{"compound": "ThCr2Si2-type BaPd2As2", "space_group": "I4/mmm", "system": "+2.4% biaxial strain in the (001) plane", "method": "PBEsol", "electronic DOS in a window of about ±0.2 eV centered on the Fermi energy [states/eV per atom]": 0.435, "ΔE vs. the undeformed cell [meV/atom]": 9.167, "mean in-plane normal stress in the tension-positive convention [GPa]": 2.915}
{"compound": "Pt8GeSi7", "space_group": "Cm", "method": "SevenNet-0 (machine-learned potential)", "ΔH_f [eV/atom]": -0.65}
{"compound": "ScCdInO4", "space_group": "R3m", "system": "at 10 GPa", "method": "PBEsol", "static relative permittivity": 12.0}
{"compound": "tin silicide (SnSi₃)", "space_group": "P3̄m1, #164", "method": "RPBE", "atomic volume [Å³ per atom]": 24.6}
{"compound": "CsGaOSe", "space_group": "Pmm2, #25", "system": "at 1.5 GPa", "method": "RPBE", "electronic DOS in a window of about ±0.2 eV centered on the Fermi energy [states/eV per atom]": 0.160, "⟨v_F⟩ [10⁵ m/s]": 3.293}
{"compound": "palladium zinc lead oxide (PdZnPb₂O₆)", "space_group": "R3, #146", "method": "SevenNet-0 (machine-learned potential)", "frequency of the lowest Γ-point optical mode (negative values denote imaginary frequencies) [cm⁻¹]": 56.81}
{"compound": "SiC", "space_group": "P3m1, #156", "system": "+1.5% biaxial strain in the (0001) plane, other dimensions held", "method": "PBE", "remark": "without LO-TO splitting", "highest-frequency Γ mode without LO–TO splitting [cm⁻¹]": 890, "experiment": "unstrained SiC (3-layer polytype, F-43m): highest zone-centre phonon 795 cm⁻¹ (Raman)"}
{"compound": "intermetallic EuZnSn", "space_group": "Immm, #71", "method": "PBEsol", "electronic DOS in a window of about ±0.2 eV centered on the Fermi energy [states/eV per atom]": 1.422, "spin polarization P close to the Fermi level [%]": 79.31, "largest atomic spin magnetic moment [Bohr magnetons]": 6.560}
{"compound": "MnP-type NiSi", "system": "+1.2% biaxial strain in the (001) plane", "method": "PBEsol", "a [Å]": 5.180, "length of lattice vector b [Å]": 3.390, "cell parameter along the c axis [Å]": 5.439, "ρ [g cm⁻³]": 6.034, "mean nearest-neighbour distance [Å]": 2.274, "minimum first-shell coordination distance d_min of Ni [Å]": 2.274, "experiment": "NiSi (Pnma): a = 5.182, b = 3.334, c = 5.619 Å (powder X-ray diffraction, on the paper's own axes); unstrained NiSi (B31 (MnP type), Pnma): density 5.86 g/cm³"}
{"compound": "lithium tantalum niobium oxide (Li₂TaNbO₆)", "space_group": "R3̄, #148", "method": "SCAN", "remark": "doubtful: it includes the strain energy of another functional's geometry", "ΔH_f [eV/atom]": -2.91}
{"compound": "magnesium tin nitride (MgSnN₂)", "space_group": "P3m1, #156", "method": "PBEsol", "ρ [g cm⁻³]": 5.058, "mean nearest-neighbour distance [Å]": 2.046, "a [Å]": 3.420, "cell parameter along the c axis [Å]": 5.543, "mean Sn-site bond distance (CN = 4) [Å]": 2.100}
{"compound": "Zn₂GeSiN₄", "space_group": "P2₁, #4", "system": "+4.5% biaxial strain in the (100) plane", "method": "PBE", "atomic volume [Å³ per atom]": 11.9}
{"compound": "Sn₄S₇Se", "space_group": "P3m1, #156", "system": "+4.5% uniaxial strain along [0001]", "method": "PET-OMat-S+D3(BJ) (machine-learned potential)", "ΔE vs. the undeformed cell [meV/atom]": 3.367, "uniaxial stress (+ tensile, − compressive) [GPa]": 1.089}
{"compound": "PbGe₂SiO₈", "space_group": "P2, #3", "system": "on the lattice of SnGe2SiO8", "method": "PBE", "electron band mass [mₑ]": 0.20}
{"compound": "LaSH", "space_group": "P4/nmm, #129", "method": "r²SCAN+rVV10", "hole conductivity effective mass (directional harmonic mean) [mₑ]": 0.504, "G_Hill [GPa]": 44.32, "Hill Young's modulus E_H [GPa]": 113.2, "elastic stiffness coefficient c11 [GPa]": 158.8, "elastic stiffness coefficient c12 [GPa]": 68.05}
{"compound": "intermetallic TaAg₃", "space_group": "Pm3̄m, #221", "method": "PBEsol", "atomic volume [Å³ per atom]": 17.1}